The (110) surface of tetragonal Al₃CuNiPt [P4mm] (6.3 Å film) was studied in r2SCAN, where its near-Fermi-level density of states (DOS, window half-width ≈ 0.2 eV) equals 0.357 states/eV per atom.
An Al atom occupying a Si lattice site (Al_Si) (next to 1 Si and 3 Sn) in trigonal ordered Si₀.₅Ge₀.₂₅Sn₀.₂₅ [P3m1] (1 in 18) was studied in PET-OMat-S (machine-learned potential), where its ΔE_sub equals 0.45 eV.
A Ga atom occupying a Ge lattice site (Ga_Ge) in hexagonal ordered Ge₁.₅Si₁.₅N₄ [P6̄] (1 in 6) was studied in PBEsol, where its a-axis lattice constant equals 7.879 Å, its unit cell dimension c equals 2.995 Å, its mean dopant–neighbour distance over the 4 closest atoms equals 1.882 Å and its change in cell volume per atom equals 0.887 %.
Within PBEsol, Cd substituting for Hg (next to 3 Sb) in K2Hg2BiSb [P-6m2] (1 in 8) is found to have an a-axis lattice constant of 4.882 Å, a unit cell dimension c of 10.21 Å, a mean dopant–neighbour distance over the 3 closest atoms of 2.811 Å and a change in cell volume per atom of 0.138 %.
Within MACE-MPA-0 (machine-learned potential), yellow-phase PbCsI₃ is found to have a cell volume per atom of 48.7 A^3/atom. Experiment gives it a volume of 44.39 Å³/atom (293 K, diffraction).
Within PBE+SOC, the (010) surface of orthorhombic Al₂GaPAs₂ [Imm2] (12.0 Å film) is found to have a CBM depth below vacuum of 4.13 eV.
Within r2SCAN, HfZr3Mn8 [P3m1] (remark: doubtful: it includes the strain energy of another functional's geometry) is found to have a formation energy from the elements of 0.02 eV per atom.
A Co atom occupying a Li lattice site (Co_Li) in tetragonal LiKTe [P4/nmm] (under +1.5% of biaxial strain in the (001) plane, 25% Co) was studied in HSE06, where its net μ_spin per cell equals 2 μ_B and its largest atomic spin magnetic moment equals 1.944 μ_B.
O1-NiO2 [P-3m1] was studied in PBE+D3(BJ), where its hole eff. mass (directional harmonic avg.) equals 3.412 m_0.
Within HSE06, a neutral Se vacancy (V_Se) (site 2 of 2) in triclinic Zn₇S₂Se₂Te₃ [P1] (28-atom cell) is found to have a theoretical widest gap in the density of states around EF of 2.096 eV and a theoretical energy gap between occupied and unoccupied states of 2.096 eV.
Within PBE, monoclinic Al₄Ni₃ [C2/m] is found to have an a-axis lattice constant of 11.44 Å, a cell parameter along the b axis of 3.883 Å, a unit cell dimension c of 4.787 Å, a density ρ of 4.651 g/cm³, a mean distance to the closest neighbouring atom of 2.416 Å and an angle β between the conventional lattice vectors a and c of 107.5 deg.
A neutral Ge vacancy (V_Ge) (site 2 of 3) in monoclinic Si₂CGe [Cm] (24-atom cell, from the pure elements) was studied in PBEsol, where its E_form equals 0.25 eV.
Within PBE, the (110) surface of tetragonal ordered LiCl₀.₅Br₀.₅ [P4/mmm] (5.3 Å film) is found to have a VBM depth below vacuum of 6.98 eV.
A P atom occupying a Se lattice site (P_Se) in a sheet of WSe₂ (1 in 24) was studied in PBEsol, where its a-axis lattice constant equals 3.267 Å, its height difference Δz between the highest and lowest atoms equals 3.429 Å, its mean dopant–neighbour distance over the 3 closest atoms equals 2.442 Å and its relative change in area per atom equals -0.329 %.
A free-standing 2D crystal of H₂MgO₂ was studied in HSE06, where its CBM depth below vacuum equals 1.08 eV.
Within PBE, a Pb atom occupying a Li lattice site (Pb_Li) in orthorhombic VNiLiO₄ [Cmcm] (1 in 4) is found to have a net μ_spin per cell of 6.999 μ_B and a largest atomic spin magnetic moment of 1.447 μ_B.